Calculated properties

crystal & space group & case & theory & mean atomic volume [A^3/atom] & expt. \\
\hline
VSi3C3H2S2 & P3m1 & - & DFT-r2SCAN & 12.6 & - \\
NbRhO$_4$ & P$\bar{4}$2$_1$m, tetragonal & - & DFT-r2SCAN & 11.2 & - \\
Sc$_2$SrO$_2$ & R$\bar{3}$m, rhombohedral & - & DFT-r2SCAN & 15.9 & - \\
NaRuO3 & R-3c & - & DFT-r2SCAN & 10.8 & - \\
RhBa$_3$As$_3$ & P6$_3$, hexagonal & - & DFT-r2SCAN & 36.0 & - \\
NaOsSb2 & P-1 & no spin & DFT-r2SCAN & 23.6 & - \\
Cu$_2$SiO$_4$ & I4$_1$/amd, tetragonal & - & r2SCAN+U & 10.2 & - \\
spinel zirconium(IV) nitride & - & - & DFT-r2SCAN & 13.6 & Zr3N4 (I-43d): volume 10.94 Å³/atom (diffraction) \\
CeScB$_6$H$_{24}$ & Fm$\bar{3}$, cubic & - & r2SCANh & 10.3 & - \\
Ta$_2$ZnN$_4$ & Pmn2$_1$, orthorhombic & - & DFT-r2SCAN & 11.7 & - \\
PtFeSi$_2$ & Pmn2$_1$, orthorhombic & - & DFT-r2SCAN & 13.6 & - \\
Ba2Ir2S5 & P21/m & - & DFT-r2SCAN & 24.0 & - \\
In2SnTe & R3m & - & r2SCAN+rVV10 & 36.0 & - \\
MoAuN & C2/m, monoclinic & - & DFT-r2SCAN & 13.1 & - \\
silver tungsten oxide (Ag$_2$WO$_4$) & P1, triclinic & - & DFT-HSE06 & 16.2 & - \\
Al$_2$ZnSrS$_5$ & C2/m, monoclinic & - & DFT-r2SCAN & 24.0 & - \\
Mn$_3$AsPo$_2$ & P6$_3$/mmc, hexagonal & - & DFT-r2SCAN & 23.5 & - \\
YGeRuO$_6$ & P$\bar{3}$1c, trigonal & - & DFT-r2SCAN & 11.9 & - \\
ZnCr$_2$Ge & Cmcm, orthorhombic & - & DFT-r2SCAN & 14.6 & - \\
VMgO$_2$ & R$\bar{3}$m, rhombohedral & - & r2SCANh & 9.5 & - \\
AuYBaTe$_2$Se & Cmcm, orthorhombic & - & r2SCAN+rVV10 & 29.6 & - \\
arsenopyrite-type FeAsTe & - & - & DFT-r2SCAN & 18.6 & - \\
PdGeSb2S6 & C2/m & - & r2SCAN+rVV10 & 23.5 & - \\
FeRhAl2 & P4/mmm & - & revTPSS & 12.4 & - \\